Calculated properties

Hf2CuSi4 in Cmcm, (061) surface / r²SCAN / electron work function: 4.62 eV
Zr5N6(11-1) surface in No. 12 / LDA / electron work function: 2.94 eV
Zn3Zr4(20-21) surface in No. 191 / r²SCAN / electron work function: 3.58 eV
AlSr3Ge2(100) surface in No. 12 / r²SCAN / electron work function: 2.21 eV
Cd4Au2Ac(211) surface in No. 136 / r²SCAN / electron work function: 3.80 eV
RuB2(110) surface in No. 59 / r²SCAN / electron work function: 5.31 eV
Zr5Si3B(11-20) surface in No. 193 / r²SCAN / electron work function: 4.20 eV
epsilon-TiO(10-11) surface / r²SCAN / electron work function: 3.47 eV; vs experiment: TiO (phase not stated): work function = 4.7 eV (photoemission spectroscopy)
IrMo2B2(110) surface in No. 58 / r²SCAN / electron work function: 4.48 eV
VTa2B4(017) surface in No. 71 / GGA-PBEsol / electron work function: 4.34 eV
MgLa4(110) surface in No. 139 / r²SCAN / electron work function: 2.94 eV
Fe5Si in P-3m1, (10-13) surface / r²SCAN / electron work function: 4.05 eV
α-WC(11-20) surface / GGA-PBEsol / electron work function: 4.71 eV; vs experiment: WC (P-6m2): work function = 4.3 eV (approximate value)
Zr4Co2In5 in P2/m, (10-1) surface, no spin / GGA-PBEsol / electron work function: 4.49 eV
L12 InPt3(111) surface in No. 221 / r²SCAN / electron work function: 4.90 eV
IrTe2(201) surface in No. 12 / r²SCAN / electron work function: 5.16 eV; vs experiment: IrTe2 (P-3m1): work function = 5.3 eV (single crystal, (001) face, 298 K, photoemission secondary-electron edge)
IrNi2V(111) surface in No. 123 / r²SCAN / electron work function: 5.22 eV
Nb2CP(10-10) surface in No. 194 / GGA-PBEsol / electron work function: 4.37 eV
OsYB4(211) surface in No. 55 / r2SCAN+rVV10 / electron work function: 4.31 eV
Fe5GaAl4 in P4/mmm, (105) surface / r²SCAN / electron work function: 4.72 eV
Zr5Sb3S(10-11) surface in No. 193 / r2SCAN+rVV10 / electron work function: 3.80 eV
GaNb6Ta(321) surface in No. 200 / r²SCAN / electron work function: 3.66 eV
Sc4O5(100) surface in No. 87 / r²SCAN / electron work function: 2.79 eV
TaThC2(112) surface in No. 62 / r²SCAN / electron work function: 3.85 eV